Computed values

With r²SCAN, we obtain for Ag4AuF (space group P4/mmm) a shear modulus of 13.8 GPa, a Young's modulus of 39.6 GPa, a Poisson ratio of 0.44, a density of 11.2 g/cm³, a hydrostatic bulk modulus of 110 GPa and a universal anisotropy index of 4.1.
With r²SCAN+rVV10, we obtain for Br10NiSc6 (space group P-1) a shear modulus of 20.9 GPa, a Young's modulus of 50.8 GPa, a Poisson ratio of 0.21, a density of 4.23 g/cm³, a hydrostatic bulk modulus of 28.8 GPa and a universal anisotropy index of 0.37.
With r²SCAN, we obtain for YbSi2 (space group P6/mmm) a shear modulus of 39.8 GPa, a Young's modulus of 103 GPa, a Poisson ratio of 0.29, a density of 6.95 g/cm³, a hydrostatic bulk modulus of 75.1 GPa and a universal anisotropy index of 1.8. Experimentally, YbSi2 (P6/mmm) has a density of 7.54 g/cm³ (hexagonal).
Calculations on Ge3Ir4MgSr2 (space group P-4m2) with r²SCAN yield a shear modulus of 54.3 GPa, a Young's modulus of 143 GPa, a Poisson ratio of 0.32, a density of 10.4 g/cm³, a hydrostatic bulk modulus of 129 GPa and a universal anisotropy index of 0.15.
Calculations on CaCuF6 (space group P-1) with r²SCAN yield a shear modulus of 16.4 GPa, a Young's modulus of 43.5 GPa, a Poisson ratio of 0.33, a density of 3.59 g/cm³, a hydrostatic bulk modulus of 35.5 GPa and a universal anisotropy index of 12.
Calculations on Hf2MgRh4Zn (space group R-3m) with r²SCAN yield a shear modulus of 80.0 GPa, a Young's modulus of 210 GPa, a Poisson ratio of 0.31, a density of 11.5 g/cm³, a hydrostatic bulk modulus of 185 GPa and a universal anisotropy index of 0.04.
Calculations on As2BaO6 (space group P63/mcm) with r²SCAN yield a shear modulus of 56.7 GPa, a Young's modulus of 147 GPa, a Poisson ratio of 0.29, a density of 5.23 g/cm³, a hydrostatic bulk modulus of 114 GPa and a universal anisotropy index of 0.73.
Calculations on Ba7SiO4(BO3)3Br (space group P63mc) with r²SCAN yield a shear modulus of 30.1 GPa, a Young's modulus of 79.1 GPa, a Poisson ratio of 0.31, a density of 5.30 g/cm³, a hydrostatic bulk modulus of 70.1 GPa and a universal anisotropy index of 0.17.
With r²SCAN, we obtain for CaIn4Rh2Sr (space group Amm2) a shear modulus of 26.6 GPa, a Young's modulus of 70.0 GPa, a Poisson ratio of 0.32, a density of 7.12 g/cm³, a hydrostatic bulk modulus of 61.1 GPa and a universal anisotropy index of 1.9.
With r²SCAN, we obtain for GaTa4Zn (space group P4/mcc) a shear modulus of 128 GPa, a Young's modulus of 316 GPa, a Poisson ratio of 0.24, a density of 14.3 g/cm³, a hydrostatic bulk modulus of 202 GPa and a universal anisotropy index of 0.19.
With r²SCAN, we obtain for IrNiSi (space group F-43m) a shear modulus of 87.7 GPa, a Young's modulus of 234 GPa, a Poisson ratio of 0.33, a density of 11.5 g/cm³, a hydrostatic bulk modulus of 233 GPa and a universal anisotropy index of 0.23.
Calculations on CaO6P2 (space group Cc) with r²SCAN yield a shear modulus of 31.0 GPa, a Young's modulus of 79.7 GPa, a Poisson ratio of 0.29, a density of 2.85 g/cm³, a hydrostatic bulk modulus of 61.6 GPa and a universal anisotropy index of 1.7. Experimentally, CaO6P2 (phase not stated) has a density of 2.82 g/cm³ (298 K). Experimentally, CaO6P2 (amorphous) has a Young's modulus of 55.3 GPa (293 K).
Calculations on Zr2CoNiIr2Al2 (space group P-4m2) with r²SCAN yield a shear modulus of 65.8 GPa, a Young's modulus of 177 GPa, a Poisson ratio of 0.34, a density of 10.1 g/cm³, a hydrostatic bulk modulus of 190 GPa and a universal anisotropy index of 0.61.
With r²SCAN, we obtain for YZr7 (space group Fm-3m) a shear modulus of 31.3 GPa, a Young's modulus of 83.3 GPa, a Poisson ratio of 0.33, a density of 6.25 g/cm³, a hydrostatic bulk modulus of 81.0 GPa and a universal anisotropy index of 1.2.
With r²SCAN+rVV10, we obtain for Ag3CsGd2Se5 (space group Cmcm) a shear modulus of 22.8 GPa, a Young's modulus of 59.0 GPa, a Poisson ratio of 0.29, a density of 6.70 g/cm³, a hydrostatic bulk modulus of 47.7 GPa and a universal anisotropy index of 0.31.
With r²SCAN+rVV10, we obtain for NbO3Tl (space group R-3) a shear modulus of 23.2 GPa, a Young's modulus of 60.3 GPa, a Poisson ratio of 0.30, a density of 6.92 g/cm³, a hydrostatic bulk modulus of 30.5 GPa and a universal anisotropy index of 3.5.
With r²SCAN+rVV10, we obtain for Ge5SeTe4 (space group I4/mmm) a shear modulus of 45.1 GPa, a Young's modulus of 106 GPa, a Poisson ratio of 0.17, a density of 6.24 g/cm³, a hydrostatic bulk modulus of 53.8 GPa and a universal anisotropy index of 1.7. Measurements on Ge5SeTe4 (alloy, R3m) find a bulk modulus of 45 GPa (synchrotron powder XRD in a diamond anvil cell).
With r²SCAN+rVV10, we obtain for C16H14N2OS (space group P21) a shear modulus of 5.3 GPa, a Young's modulus of 13.8 GPa, a Poisson ratio of 0.30, a density of 1.41 g/cm³, a hydrostatic bulk modulus of 11.7 GPa and a universal anisotropy index of 1.4.
With r²SCAN, we obtain for BFe2Ni (space group I-4) a shear modulus of 95.4 GPa, a Young's modulus of 250 GPa, a Poisson ratio of 0.31, a density of 7.79 g/cm³, a hydrostatic bulk modulus of 216 GPa and a universal anisotropy index of 0.50.
With r²SCAN+rVV10, we obtain for CrInTe2 (space group P-3m1) a shear modulus of 20.3 GPa, a Young's modulus of 52.4 GPa, a Poisson ratio of 0.29, a density of 6.37 g/cm³, a hydrostatic bulk modulus of 41.7 GPa and a universal anisotropy index of 0.42.
Calculations on Ag2In3Mg3Ru (space group P-62m) with r²SCAN yield a shear modulus of 31.2 GPa, a Young's modulus of 82.5 GPa, a Poisson ratio of 0.32, a density of 6.96 g/cm³, a hydrostatic bulk modulus of 75.9 GPa and a universal anisotropy index of 0.12.
With r²SCAN, we obtain for SeSi2TeZr2 (space group P4mm) a shear modulus of 47.0 GPa, a Young's modulus of 109 GPa, a Poisson ratio of 0.15, a density of 5.85 g/cm³, a hydrostatic bulk modulus of 32.6 GPa and a universal anisotropy index of 4.2.
Calculations on SrZrO3 (space group R-3) with r²SCAN yield a shear modulus of 52.2 GPa, a Young's modulus of 137 GPa, a Poisson ratio of 0.32, a density of 5.03 g/cm³, a hydrostatic bulk modulus of 120 GPa and a universal anisotropy index of 0.71. Measurements on SrZrO3 (Pnma) find a Poisson's ratio of 0.25, a density of 5.48 g/cm³ and a bulk modulus of 157 GPa (powder, quoted from McKnight et al. and Knight and Bull). Measurements on SrZrO3 (perovskite, Pnma) find a Young's modulus of 170 GPa.
Calculations on Al3Pt4Sr2Zn (space group P-4m2) with r²SCAN yield a shear modulus of 18.1 GPa, a Young's modulus of 51.4 GPa, a Poisson ratio of 0.42, a density of 9.30 g/cm³, a hydrostatic bulk modulus of 104 GPa and a universal anisotropy index of 12.